DFT results

At the PBEsol level, copper stannate (CuSnO$_3$) (Pnma) shows a magnetic moment of 0.2 μ_B/atom.
At the r2SCAN+rVV10 level, Hf$_2$IrCo$_3$ (R$\bar{3}$m) shows a magnetic moment of 0.7 μ_B/atom.
According to PBEsol, VRh (Pm$\bar{3}$m) (on the lattice of VCo) has a magnetic moment of 0.7 μ_B/atom.
According to PBEsol, MnRhTe (F$\bar{4}$3m) has a magnetic moment of 1.3 μ_B/atom.
According to rVV10, MnC2N2S2 (P-1) has a magnetic moment of 0.0 μ_B/atom.
According to PBEsol+SOC, CaIrRhO$_6$ (P312) (on the lattice of BaIrRhO6) (remark: doubtful) has a magnetic moment of 0.1 μ_B/atom.
According to TPSS, paramontroseite vanadium dioxide (+5.4% shear strain between [001] and [100]) has a magnetic moment of 0.3 μ_B/atom.
According to r2SCAN+rVV10, MnIr2 (Cmmm) (+1.2% uniaxial strain along [010]) has a magnetic moment of 0.9 μ_B/atom.
According to LDA, SrFe2Sb2 (P-3m1) has a magnetic moment of 0.8 μ_B/atom.
According to PBEsol, ordered MnAl$_{0.5}$In$_{0.5}$ (P4/mmm) has a magnetic moment of 1.3 μ_B/atom.
According to HSE06, Mg$_2$Sc$_2$MoWO$_8$ (C2/m) (+0.75% uniaxial strain along [010]) (remark: not the ground state) has a magnetic moment of 0.0 μ_B/atom.
According to TPSS, FeCuN (P4/nmm) (at 12 GPa) has a magnetic moment of 0.7 μ_B/atom.
According to PBEsol+U, manganese tantalate (MnTa$_2$O$_6$) (C2/m) (on the lattice of MnV2O6) has a magnetic moment of 0.6 μ_B/atom.
At the LDA level, MgVBr$_4$ (P2/m) shows a magnetic moment of 0.5 μ_B/atom.
At the optB86b-vdW+SOC level, FrOsF6 (R-3m) shows a magnetic moment of 0.4 μ_B/atom.
According to PBEsol, MnCo$_2$Al$_4$ (R$\bar{3}$m) (remark: not the ground state) has a magnetic moment of 0.4 μ_B/atom.
At the r²SCAN level, MgMnCr4Se8 (F-43m) shows a magnetic moment of 1.2 μ_B/atom.
According to r²SCAN, K$_2$VBr$_3$F (Immm) (remark: not the ground state) has a magnetic moment of 0.4 μ_B/atom.
According to HSE06, Mn2CoGa (F-43m) (+3.6% biaxial strain in the (001) plane) has a magnetic moment of 2.5 μ_B/atom. When unstrained Mn2CoGa (F-43m) is measured, the saturation moment per atom is 0.5125 μB (polycrystal, 5 K, SQUID VSM magnetisation).
According to r2SCAN+SOC, MnSeF (P3m1) has a magnetic moment of 1.3 μ_B/atom.
At the LDA level, tetragonal SRO (I4/mcm) (-1% biaxial strain in the (110) plane) shows a magnetic moment of 0.2 μ_B/atom. Experiment gives unstrained SrRuO3 (orthorhombic perovskite, Pnma) a saturation moment per atom of 0.32 μB (single crystal, magnetization).
At the AM05+SOC level, TiAl3-type VPd$_3$ (-1% biaxial strain in the (001) plane) shows a magnetic moment of 0.1 μ_B/atom.
At the PBEsol level, Mn$_2$FeSn$_3$ (Cmmm) shows a magnetic moment of 1.0 μ_B/atom.
According to LDA, FeCu$_3$ (P4/mmm) has a magnetic moment of 0.0 μ_B/atom.